DFT results

formula & symmetry & case & experiment & functional & remark & result \\
\hline
Ni$_2$GeSi & #11 & +1.6% biaxial strain in the (100) plane & - & RPBE & - & electronic DOS in a window of about ±0.2 eV centered on the Fermi energy 0.359 states/eV per atom; average in-plane normal stress (+ tensile, − compressive) 2.989 GPa \\
NaCl-type barium monosulfide & - & - & band gap 3.81 eV (NaCl structure, 2 K, indirect, X-Gamma) & GW (G0W0 from PBE) & - & calculated electronic band gap 3.6 eV \\
CaSrZr$_2$O$_6$ & #123 & at 3 GPa & - & DFT (PBE) & - & unit-cell parameter a 4.131 Å; unit-cell parameter c 8.260 Å; calculated density 4.785 g/cc; ⟨d$_{NN}$⟩ 2.230 Å; mean distance d$_{avg}$ of the 6 nearest atoms from the Zr site 2.065 Å \\
WMoTe$_4$ & #164 & +1.6% biaxial strain in the (0001) plane & - & rev-vdW-DF2 & - & hole conductivity effective mass (directional harmonic mean) 1.343 m₀; average in-plane normal stress (+ tensile, − compressive) 2.305 GPa \\
BAlNSb & #156 & at 4 GPa & - & DFT (PBEsol) & - & cell volume per atom 14 Å³ per atom \\
InGaSeTe & #160 & +3% biaxial strain in the (0001) plane, other dimensions held & - & HSE06@PBE & doubtful: the gap is so narrow that the bands may be crossed or inverted & calculated minimum direct band gap 0.049 eV \\
Cd$_2$HgS$_2$Se & #156 & - & - & Stillinger-Weber (force field) & - & K$_0$ 61 GPa \\
Ga$_3$AlAs$_3$Sb & #156 & - & - & SCAN & - & cell volume per atom 24 Å³ per atom \\
CuSeO$_4$ (cupric selenate) & #63 & - & CuSeO4 (Pnma): ordered moment 0.9 μB (for Cu, give or take 0.1, at 7.2 K, by neutron diffraction, on a powder) & PBEsol+D3 & - & largest on-site spin moment 0.633 μ_B \\
fluorite-type terbium dihydride & - & - & - & LAK & not the ground state & net magnetization 2.0 μ_B/atom \\
InAlO$_3$ & #146 & +1.5% biaxial strain in the (0001) plane & - & DFT (PBEsol) & - & CBM effective mass 0.26 m₀ \\
SnGe8Si & Cm & - & - & DFT (PBEsol) & without LO-TO splitting & ω$_{max}$(Γ) 376 cm⁻¹ \\
CsAuAgCl$_3$ & #40 & +3.6% biaxial strain in the (001) plane & - & PBE0@PBE & - & calculated electronic band gap 4.3 eV \\
ScPb$_2$TaO$_6$ & #38 & - & - & r2SCAN meta-GGA & - & hole conductivity effective mass (directional harmonic mean) 0.613 m₀ \\
CuBiTeSe & #26 & +2% biaxial strain in the (100) plane & - & PET-OMat-S (machine-learned potential) & - & cell volume per atom 29 Å³ per atom \\
MnBi (manganese bismuthide) & #194 & - & net moment 2.05 μB/atom (at 5 K, by magnetometry, on a single crystal) & DFT-LDA & - & net magnetization 1.5 μ_B/atom \\
ZnTe (zinc telluride) & #216 & -3% biaxial strain in the (110) plane & unstrained ZnTe (zinc blende, F-43m): highest zone-centre phonon 177 cm⁻¹ (single crystal, 300 K, off-resonance Raman) & DFT (PBE) & without LO-TO splitting & ω$_{max}$(Γ) 184 cm⁻¹ \\
MgH2 & Pa-3 & - & MgH2 (P42/mnm): volume 10.27 Å³/atom (diffraction) & PET-OMAD-S (machine-learned potential) & - & cell volume per atom 9 Å³ per atom \\
Sc2GeSnO7 & Cm & - & - & rigid-ion Morse (force field) & doubtful: it relaxed to a cell whose proportions differ from the given one's by over 8%; without LO-TO splitting & ω$_{max}$(Γ) 969 cm⁻¹ \\
TiSiC$_2$ & #156 & - & - & SevenNet-l3i5 (machine-learned potential) & - & E$_f$ -0.1 eV atom⁻¹ \\
c-zirconium(IV) oxide & - & - & volume 11.34 Å³/atom (diffraction) & MACE-MPA-0 (machine-learned potential) & - & cell volume per atom 11 Å³ per atom \\
Zn$_2$PBr & #166 & - & - & MACE-MPA-0 (machine-learned potential) & - & E$_f$ -0.3 eV atom⁻¹ \\
In$_2$Ga$_2$SeTe$_3$ & #25 & at 4.5 GPa & - & PBE+D3 & - & electronic DOS in a window of about ±0.2 eV centered on the Fermi energy 0.376 states/eV per atom \\
Ca$_2$AgBiO$_4$ & #26 & - & - & DFT (PBEsol) & - & E$_f$ -1.8 eV atom⁻¹ \\